Computed values

crystal & symmetry & case & method & volume [Å³ per atom] & measured \\
\hline
Ag2SiTe3 & No. 44 & - & HSE06 & 30.6 & - \\
Cs2MgGe & No. 63 & - & LDA & 38.3 & - \\
Zr4BN3 & No. 221 & under 8 GPa pressure & PBEsol & 11.9 & - \\
potassium uranate (K2UO4) & No. 139 & - & r²SCAN+rVV10+SOC & 17.4 & volume = 17.62 Å³/atom (diffraction) \\